First-principles data

| Crystal | Symmetry | experiment | Method | Remark | Result |
|---|---|---|---|---|---|
| rock-salt europium monoselenide | - | bulk modulus = 52 GPa (298 K) | optB88-vdW | - | bulk modulus B 48 GPa |
| Ag3 Cu1 S2 | I4₁/amd | band gap = 1.05 eV (room-temperature tetragonal, powder, 300 K, diffuse reflectance) | r2SCAN | - | computed energy band gap 0.48 eV |
| Au2 Tm1 | I4/mmm | a = 3.648, c = 8.9 Å (MoSi2 type) | revTPSS | - | unit cell dimension a 3.631 Å; c-axis lattice parameter 8.899 Å |
| tetragonal Nb₅Ge₃ | - | a = 10.146, c = 5.136 Å (W5Si3 type) | r2SCAN | - | unit cell dimension a 10.188 Å; c-axis lattice parameter 5.138 Å |
| L10 iron platinum | - | net moment = 1.7 μB/atom | PBE0 | in its own antiferromagnetic order | net magnetic moment μ 0.00 μ_B/atom |
| NaVSi2O6 | C2/c | - | r²SCAN+rVV10 | - | enthalpy of formation -2.88 eV per atom |
| B11 Li6 O22 Rb5 | C2 | volume = 12.34 Å³/atom (153 K, diffraction) | LDA | - | cell volume per atom 11.7 A^3/atom |
| Gd2CuO4 | I4/mmm | static permittivity = 13.5 (single crystal, in the basal plane, 300 K, infrared reflectance) | r²SCAN+U, with PBEsol+U's ε∞ | - | low-frequency dielectric constant 20.5 |
| dolomite calcium magnesium dicarbonate | - | shear modulus = 45.72 GPa (trigonal, 298 K, Hill average from measured single-crystal stiffnesses, ultrasonic pulse), Young's modulus = 116.6 GPa (dolomite), Poisson's ratio = 0.293 (295 K, Voigt-Reuss-Hill average of measured elastic constants), C11 = 205 GPa (dolomite), C12 = 71 GPa (dolomite), C13 = 57.4 GPa (ultrasonic) | revTPSS | - | rigidity modulus μ of the isotropic aggregate 44.8 GPa; tensile modulus (isotropic) 115 GPa; aggregate Poisson's ratio 0.289; C11 198 GPa; C12 66.6 GPa; C13 57.0 GPa |
| α-potassium acid fluoride | I4/mcm | - | HSE06+D3 | - | NAC-corrected ω_max at Γ 1756 cm⁻¹ |
| ceria (CeO2) | Fm-3m | refractive index = 2.1 (fluorite, visible) | LDA | of the electrons alone, at long wavelengths | refractive index (RI) 2.78; refractive index anisotropy (Δn) 0.000 |
| tetragonal tungsten silicide | I4/mmm | a = 3.21, c = 7.88 Å (tetragonal) | HSE06 | - | unit cell dimension a 3.206 Å; c-axis lattice parameter 7.799 Å |
| alpha-elemental gadolinium | - | saturation moment per atom = 7.63 μB (low-temperature saturation magnetization) | HSE06+D3 | - | net magnetic moment μ 7.88 μ_B/atom |
| KTaO3 | Pm-3m | formation enthalpy = -1408 kJ/mol, or -2.919 eV/atom (perovskite, powder, calorimetry) | r²SCAN+D4 | - | enthalpy of formation -2.96 eV per atom |
| spinel zinc iron oxide | - | formation enthalpy = -1.7314 eV/atom | BEEF-vdW | - | enthalpy of formation -1.31 eV per atom |
| orthorhombic α-cuprous thiocyanate | - | a = 6.662, b = 10.994, c = 7.224 Å (diffraction, on the paper's own axes) | r²SCANh | - | unit cell dimension a 6.613 Å; lattice constant b 10.973 Å; c-axis lattice parameter 7.183 Å |